Computed values

We ran r2SCAN+D3(BJ) on BaHN in Pnma and found that its volume per atom is 17.2 Å3/atom.
When B2CTe in I-42d is calculated with MACE-MPA-0 (machine-learned potential), the volume per atom is 11.9 Å3/atom.
When Nb2Mo3 in R-3m is calculated with r2SCAN, the volume per atom is 16.5 Å3/atom.
We ran r2SCAN on RhNb4 in R-3m and found that its volume per atom is 17.1 Å3/atom.
In experiments on InAs (F-43m), the volume is 27.79 Å³/atom (diffraction). We ran PBEsol on InAs in P42/mnm and found that its volume per atom is 29.8 Å3/atom.
We ran PBEsol on Ti2SrKO6 in P4/mmm and found that its volume per atom is 11.9 Å3/atom.
When CdLa3O in Pm-3m (+1% uniaxial strain along [110]) is calculated with OFR2, the volume per atom is 25.5 Å3/atom.
We ran EAM (force field) on Au2Pd3Zr in Cmmm (+1% (001) biaxial strain) and found that its volume per atom is 17.2 Å3/atom.
We ran r2SCAN on Al3NiCu2 in P4/mmm and found that its volume per atom is 12.5 Å3/atom.
When IrBa2O4 in I4/mmm (uniaxial [110] strain of -1.5%) is calculated with r2SCAN, the volume per atom is 15.3 Å3/atom.
As measured, BiBa2SbO6 (R-3) has a volume of 15.66 Å³/atom (diffraction). When rhombohedral BiBa2SbO6 is calculated with PBEsol, the volume per atom is 15.6 Å3/atom.
When Pd2HfTe6 in R-3 is calculated with PET-OMAD-S (machine-learned potential), the volume per atom is 25.9 Å3/atom.
Measurements on unstrained Ag (Fm-3m) find a volume of 17.05 Å³/atom (293 K, diffraction). When Ag (+1.5% (111) biaxial strain) is calculated with EAM (force field), the volume per atom is 17.4 Å3/atom.
In the lab, unstrained PtSe2 (P-3m1) shows a volume of 20.18 Å³/atom (diffraction). When 1T-PtSe2 in P-3m1 (+1% uniaxial strain along [11-20]) is calculated with r2SCAN+D3(BJ), the volume per atom is 21.0 Å3/atom.
We ran MACE-MPA-0+D3(BJ) (machine-learned potential) on Ba2HgO2Cl2 in C2/m and found that its volume per atom is 25.0 Å3/atom.
We ran r2SCAN on AlGaN2 in R-3m (under 8 GPa pressure) and found that its volume per atom is 8.6 Å3/atom.